At the SCAN+rVV10 level, the (101) surface of CsSrBi (P4/nmm) (9.6 Å film) (remark: doubtful: it includes the strain energy of another functional's geometry) shows a specific surface energy of 0.36 J m-2.

Experiment gives undoped ZnSe (wurtzite, P63mc) a band gap of 2.8 eV. At the PBEsol+D3(BJ) level, Ge replacing Zn in wurtzite zinc selenide (substituted fraction x = 1/18) shows a calculated widest gap in the density of states around E$_F$ of 0.575 eV and a calculated E$_{LUMO}$ − E$_{HOMO}$ of 0.575 eV.

According to HSE06, a (100)-oriented surface of monoclinic vanadium aluminum oxide (VAlO$_3$) (P2$_1$/m) (4.9 Å thick layer) (remark: not the ground state) has a maximum local spin moment of 1.471 μ_B.

According to r²SCAN, Se replacing N (site 1 of 2) in monoclinic Al$_5$AsN$_4$ (Cm) (substituted fraction x = 1/12) has a length of lattice vector a of 5.586 Å, a b of 17.56 Å, a c of 3.198 Å, an average nearest-neighbor distance at the 4-coordinate dopant site of 2.379 Å and a lattice volume change on a per-atom basis of 6.244 %.

At the HSE06 level, monoclinic BiFO$_3$S (P2$_1$/m) shows a calculated E$_g$^dir of 4.511 eV.

At the HSE06 level, Mg replacing Pt in rhombohedral platinum telluride (PtTe) (R$\bar{3}$m) (x_Mg = 12.5%) shows a near-Fermi-level density of states (DOS, window half-width ≈ 0.4 eV) of 0.405 states/eV per atom.

At the rev-vdW-DF2 level, orthorhombic S$_4$SeTeW$_3$ (Imm2) shows a mean Te–neighbor distance (3 nearest neighbors) of 2.712 Å.

According to WC, the tetragonal intermetallic Fe$_4$Rh$_5$Zn (110) surface (P4/mmm) (8.4 Å thick layer) (remark: doubtful: it includes the strain energy of another functional's geometry) has a specific surface energy of 2.30 J m-2.

According to HSE12s, the rhombohedral intermetallic IrRh$_2$Ni$_2$Al$_5$ (11$\bar{2}$0) surface (R3m) (4.2 Å thick layer) has a work function of 4.89 eV.

In the lab, undoped AgAlO2 (Pna21) shows a band gap of 2.83 eV. At the SCAN0 level, Pt replacing Al in 2H-silver aluminate (x_Pt = 12.5%) shows a calculated widest gap in the density of states around E$_F$ of 2.628 eV and a calculated E$_{LUMO}$ − E$_{HOMO}$ of 0.000 eV.

According to PBEsol, a (111)-oriented surface of cubic rubidium rhenium chloride (Rb$_2$ReCl$_6$) (Fm$\bar{3}$m) (5.7 Å thick layer) (remark: not the ground state) has a VBM depth below vacuum of 5.22 eV.

At the MACE-MPA-0 (machine-learned potential) level, monoclinic ordered Hg$_{0.25}$Zn$_{0.75}$Te (Cm) shows a shear modulus (VRH average) of 18.00 GPa, a polycrystalline Young's modulus (Hill) of 47.27 GPa, a Poisson's ratio (Voigt–Reuss–Hill average) of 0.313, a polycrystalline longitudinal sound velocity of 3.326 km/s, a transverse elastic wave velocity in the polycrystal of 1.736 km/s and an elastic Debye temperature θ$_D$ of 183.1 K.

According to SevenNet-0 (machine-learned potential), Cd replacing In in trigonal indium(I) selenide (P$\bar{3}$m1) (substituted fraction x = 1/18) has an energy of substitution of -0.08 eV.

According to PBEsol, monoclinic calcium magnesium titanium oxide (Ca$_3$MgTi$_4$O$_{12}$) (Pm) has a calculated electronic band gap of 2.46 eV.

At the HSE06+D3(BJ) level, triclinic beryllium selenide (BeSe$_{17}$) (P1) shows a calculated widest gap in the density of states around E$_F$ of 0.945 eV and a calculated E$_{LUMO}$ − E$_{HOMO}$ of 0.945 eV.

According to r2SCAN+D3(BJ)-ATM, a neutral missing In atom (site 2 of 2) in orthorhombic indium aluminum antimonide (In$_4$Al$_3$Sb$_7$) (Imm2) (28 atoms per supercell, pure elements as reference) (remark: doubtful) has a formation energy E$_f$ of 2.89 eV.

According to r²SCAN, Pb substituting for Al in AgAlS2 (P3m1) (1 in 9) has an energy of substitution of 3.31 eV.

According to rVV10, an isolated sheet of rhombohedral ClSbSe (R$\bar{3}$m) (2 layers thick) has a VBM depth below vacuum of 6.00 eV.

At the HSE06 level, Ti substituting for Sb in rhombohedral Sb (R-3m) (1 in 32) shows an energy of substitution of 1.02 eV.

At the HSE06 level, orthorhombic intermetallic Ca$_2$IrRhAl (Imm2) shows a near-Fermi-level density of states (DOS, window half-width ≈ 0.4 eV) of 0.327 states/eV per atom.

According to PET-OMat-S (machine-learned potential), rhombohedral titanium tantalum niobium carbide (Ti$_2$TaNbC$_3$) (R3m) (remark: without LO-TO splitting) has a highest Γ-point phonon frequency of 661 cm⁻¹.

According to LDA, a neutral Hf antisite on the Rh site in trigonal hafnium rhodium phosphide (HfRhP) (P31m) (27 atoms per supercell, pure elements as reference) (remark: doubtful: it includes the strain energy of another functional's geometry) has a formation energy E$_f$ of 0.89 eV.

When undoped AgGaS2 (I-42d) is measured, the band gap is 2.7 eV (77 K, photoluminescence excitation). At the r²SCAN level, Fe replacing Ga in chalcopyrite silver gallium sulfide (substituted fraction x = 1/8) shows a calculated widest gap in the density of states around E$_F$ of 0.759 eV and a calculated E$_{LUMO}$ − E$_{HOMO}$ of 0.759 eV.

At the HSE06 level, Ta replacing Ir in L10 IrNb (substituted fraction x = 1/16) shows a near-Fermi-level density of states (DOS, window half-width ≈ 0.4 eV) of 0.517 states/eV per atom.